| formula | symmetry | system | theory | remark | result | measured |
|---|---|---|---|---|---|---|
| Sr2WO4S | C2/c | - | r2SCAN | - | magnetization M 0.00 μ_B/atom | - |
| Ti3PtP2 | Pm | - | r2SCAN+rVV10 | the magnetic order is undecided | magnetization M 0.00 μ_B/atom | - |
| monoclinic carbon dioxide | C2 | - | optB86b-vdW | - | calculated Eg 4.43 eV | - |
| orthorhombic ScAg3Sb2 | Amm2 | - | r2SCAN+rVV10 | - | formation energy -0.35 eV atom⁻¹ | - |
| monoclinic Ag2InSbO6 | C2/c | - | r2SCAN+rVV10 | the magnetic order is undecided | max. atomic moment 0.20 μB; spontaneous magnetization 0.00 T; abs(P(EF)) 91 % | - |
| trigonal SrW5Ge3 | P-3m1 | - | r2SCAN | - | density 11.68 g/cc; energy relative to competing phases 116 meV atom⁻¹; cohesion energy 5.99 eV atom⁻¹; electronic density of states at the Fermi level N(EF) 0.41 per eV per atom | - |
| monoclinic La5YGe4 | P2_1/m | - | r2SCAN | - | formation energy -0.86 eV atom⁻¹ | - |
| rhombohedral Ag2CoGe2Te5 | R-3m | - | r2SCAN+rVV10 | - | calculated Eg 0.00 eV | - |
| triclinic MoTcBr7 | P-1 | - | r2SCAN+rVV10 | - | V/N 28.3 Å3/atom | - |
| FeAlCr2O6 | R3 | - | r2SCAN+U | - | incompressibility 235 GPa | - |
| orthorhombic RhGa3 | Cmcm | - | r2SCAN+DMFT at 600 K with a fixed double counting | - | magnetic-ion character at the poorer band edge in DMFT, set to 0 if gapless or if a wide band determines the gap 0.00 % | - |
| trigonal Zn24ScMo7O40 | P3 | nonmagnetic calculation | r2SCAN | - | formation energy -1.82 eV atom⁻¹ | - |
| rhombohedral Ti7V6N12 | R-3 | - | r2SCAN | - | modulus of rigidity 187 GPa; Young's modulus 440 GPa | - |
| tetragonal Pt2CuIn | I4/mmm | - | r2SCAN | - | incompressibility 191 GPa | - |
| monoclinic CuNi4Se5 | C2/m | - | r2SCAN+rVV10 | - | density 7.11 g/cc; energy relative to competing phases 37 meV atom⁻¹; cohesion energy 4.03 eV atom⁻¹; electronic density of states at the Fermi level N(EF) 0.20 per eV per atom | - |
| monoclinic Ag4ZnS3 | P2_1 | - | r2SCAN+rVV10 | - | V/N 18.7 Å3/atom | - |
| tetragonal SiAs2S5 | P-42_1m | - | r2SCAN+rVV10 | - | formation energy -0.35 eV atom⁻¹ | - |
| hexagonal BaBe2(BO3)F3 | P6_322 | - | r2SCAN+rVV10 | - | density 3.84 g/cc; energy relative to competing phases 10 meV atom⁻¹; cohesion energy 6.15 eV atom⁻¹ | - |
| ThFe2GeC | Cmcm | - | r2SCAN | - | incompressibility 140 GPa | - |
| monoclinic Ba3GaTiN4 | C2/c | - | r2SCAN | - | density 5.36 g/cc; energy relative to competing phases 48 meV atom⁻¹; cohesion energy 4.67 eV atom⁻¹ | - |
| triclinic LaW2As5 | P-1 | - | r2SCAN+rVV10 | - | V/N 20.3 Å3/atom | - |
| PNF2 | Cmc21 | - | r2SCAN+rVV10 | - | V/N 13.2 Å3/atom | volume 14.20 Å³/atom (diffraction) |
| bixbyite-type nickel(III) oxide | - | - | r2SCAN+U | - | formation energy -0.92 eV atom⁻¹ | Ni2O3 (phase not stated): formation enthalpy -489.5 kJ/mol |
| MgZrTe3 | P2/m | - | r2SCAN+rVV10 | - | density 5.67 g/cc; energy relative to competing phases 95 meV atom⁻¹; cohesion energy 4.01 eV atom⁻¹; electronic density of states at the Fermi level N(EF) 0.39 per eV per atom | - |